First-principles data

We ran HSEsol on monoclinic Nb3TaAs4Se4 (C2, No. 5) (under 5 GPa pressure) and found that its density of states within about 0.4 eV of the Fermi energy is 0.401 states/eV per atom.

When monoclinic SnNbHf2S8 (P2/m, No. 10) is calculated with MS-PBEl, the density of states within about 0.4 eV of the Fermi energy is 0.263 states/eV per atom.

We ran WC on monoclinic Cu5Sn2S7 (C2, No. 5) (-1.2% (100) biaxial strain) and found that its density of states within about 0.4 eV of the Fermi energy is 0.343 states/eV per atom, its strain energy is 1.590 meV/atom and its average of the two in-plane principal stresses (tension taken as positive) is -1.104 GPa.

We ran DFT-LDA on Nb3MoSe2Te6 (P3m1) and found that its density of states within about 0.4 eV of the Fermi energy is 0.674 states/eV per atom.

We ran DFT-LDA on C3H6N10Te3 (P1) (at 2 GPa) and found that its density of states within about 0.4 eV of the Fermi energy is 0.142 states/eV per atom.

When MgSiB4 (Pmmm) is calculated with TM, the density of states within about 0.4 eV of the Fermi energy is 0.169 states/eV per atom.

When Sn3CoNi12 (P4/mmm) is calculated with vdW-DF2, the density of states within about 0.4 eV of the Fermi energy is 0.964 states/eV per atom, the near-EF spin polarization is -31.77 % and the highest spin magnetic moment among all atomic sites is 1.758 μB.

We ran r2SCAN meta-GGA on Ca3RuS6 (R-3c) and found that its density of states within about 0.4 eV of the Fermi energy is 0.635 states/eV per atom.

We ran DFT-LDA on triclinic Pd4Mn (P-1, No. 2) (uniaxial strain ∥ [010]: +1%, transverse dimensions constant) and found that its density of states within about 0.4 eV of the Fermi energy is 1.131 states/eV per atom and its highest spin magnetic moment among all atomic sites is 3.834 μB.

When orthorhombic InSb (Cmcm, No. 63) is calculated with r2SCAN-L, the density of states within about 0.4 eV of the Fermi energy is 0.403 states/eV per atom.

When In7AlAs8 (Pmmm) is calculated with DFT (PBEsol) (remark: doubtful: the cells may differ in a second way, such as a distortion that only some of them made, so their differences needn't come from the stated change), the density of states within about 0.4 eV of the Fermi energy is 0.447 states/eV per atom.

We ran r2SCAN meta-GGA on orthorhombic Ti5Co6Ta (Cmmm, No. 65) and found that its density of states within about 0.4 eV of the Fermi energy is 0.657 states/eV per atom, its near-EF spin polarization is 68.67 % and its highest spin magnetic moment among all atomic sites is 1.355 μB.

We ran MS-B86bl on orthorhombic Ta2AsP (Imm2, No. 44) (Imm2-type order, 33% pairs of dissimilar atoms) and found that its density of states within about 0.4 eV of the Fermi energy is 0.198 states/eV per atom.

When tetragonal InPt9TiHf (I4/mmm, No. 139) is calculated with LDA (VWN), the density of states within about 0.4 eV of the Fermi energy is 0.417 states/eV per atom.

When tetragonal CoHf4P (P4/mcc, No. 124) (uniaxial strain ∥ [001]: -2.25%, transverse dimensions constant) is calculated with LAK, the density of states within about 0.4 eV of the Fermi energy is 0.835 states/eV per atom.

We ran r2SCAN+SOC on monoclinic SnRh4Y2Mg2Si3 (C2/m, No. 12) (P-1-type order, 46% pairs of dissimilar atoms) and found that its density of states within about 0.4 eV of the Fermi energy is 0.426 states/eV per atom.

When monoclinic Mg3Au8 (C2/m, No. 12) is calculated with r2SCAN meta-GGA, the density of states within about 0.4 eV of the Fermi energy is 0.256 states/eV per atom, the arithmetic mean of the Voigt and Reuss shear moduli is 34.04 GPa, the polycrystalline Young's modulus (Hill) is 93.53 GPa, the νH is 0.374, the longitudinal wave speed cL in a polycrystal is 3.425 km s⁻¹ and the speed of sound (shear waves, polycrystal) is 1.538 km s⁻¹.

When CoPt12Ni3 (P4/mmm) (on the lattice of CoPt12Pd3) is calculated with r2SCAN meta-GGA, the density of states within about 0.4 eV of the Fermi energy is 1.129 states/eV per atom, the near-EF spin polarization is -36.84 % and the highest spin magnetic moment among all atomic sites is 2.285 μB.

When orthorhombic Ga4AgCu3Pt8 (Immm, No. 71) (under 10 GPa pressure) is calculated with r2SCAN meta-GGA, the density of states within about 0.4 eV of the Fermi energy is 0.238 states/eV per atom.

We ran DFT (PBEsol) on orthorhombic BiIn3Au2Co10 (Pmmm, No. 47) and found that its density of states within about 0.4 eV of the Fermi energy is 1.405 states/eV per atom, its near-EF spin polarization is -69.75 % and its highest spin magnetic moment among all atomic sites is 1.693 μB.

We ran OFR2 on monoclinic Ni4Ru2WVSi10 (C2, No. 5) and found that its density of states within about 0.4 eV of the Fermi energy is 0.296 states/eV per atom.

When La4IrO7 (C2/m) (at 8 GPa) is calculated with r2SCAN+rVV10, the density of states within about 0.4 eV of the Fermi energy is 0.206 states/eV per atom.

We ran r2SCAN+rVV10 on Sc4IrCu3 (I4/mmm) (I4/mmm order with 42% unlike pairs) and found that its density of states within about 0.4 eV of the Fermi energy is 0.629 states/eV per atom and its E − E(P4/mmm ordering) is -14.24 meV/atom.

We ran DFT-LDA on C12H8Br2AgN4 (P-1) (on the lattice of C12H8Br2CuN4) (remark: doubtful: a missing or small moment may come from starting with too little spin, or none) and found that its density of states within about 0.4 eV of the Fermi energy is 0.104 states/eV per atom.

We ran DFT (PBEsol) on rhombohedral Ga2Co4MnV (R-3m, No. 166) (-1.5% (0001) biaxial strain) and found that its density of states within about 0.4 eV of the Fermi energy is 0.697 states/eV per atom, its near-EF spin polarization is 31.12 %, its highest spin magnetic moment among all atomic sites is 2.769 μB, its strain energy is 6.968 meV/atom and its average of the two in-plane principal stresses (tension taken as positive) is -6.760 GPa.

We ran optB86b-vdW on orthorhombic Au4Y3As4 (Immm, No. 71) and found that its density of states within about 0.4 eV of the Fermi energy is 0.416 states/eV per atom.

When hexagonal MnGe (P6/mmm, No. 191) (ferromagnetically ordered) is calculated with LDA+SOC, the density of states within about 0.4 eV of the Fermi energy is 0.882 states/eV per atom, the highest spin magnetic moment among all atomic sites is 1.778 μB and the largest orbital moment magnitude on any atom is 0.026 μB. Experimentally, MnGe (B20, P213) has an ordered moment of 1.81 μB (for Mn, neutron powder diffraction).

When ZrPt4Se8Te2 (P3m1) is calculated with PBEsol+SOC, the density of states within about 0.4 eV of the Fermi energy is 0.331 states/eV per atom.

When monoclinic Pb8AgCuAu2Ni4 (C2/m, No. 12) (under 1 GPa pressure) is calculated with optB88-vdW, the density of states within about 0.4 eV of the Fermi energy is 0.539 states/eV per atom.

We ran r2SCAN+rVV10 on orthorhombic Mo2TaZrS8 (Pmm2, No. 25) (+2% (010) biaxial strain) and found that its density of states within about 0.4 eV of the Fermi energy is 0.493 states/eV per atom, its strain energy is 11.00 meV/atom and its average of the two in-plane principal stresses (tension taken as positive) is 4.527 GPa.

When monoclinic CuCo3Se4S4 (C2/m, No. 12) (under +1.5% shear between [010] and [100]) is calculated with HSE06 hybrid DFT, the density of states within about 0.4 eV of the Fermi energy is 0.225 states/eV per atom, the strain energy is 0.373 meV/atom and the τ is 0.478 GPa.

We ran EV93 on monoclinic Zr2TiHfO2 (Pm, No. 6) (Pm-type order, 46% pairs of dissimilar atoms) and found that its density of states within about 0.4 eV of the Fermi energy is 0.358 states/eV per atom.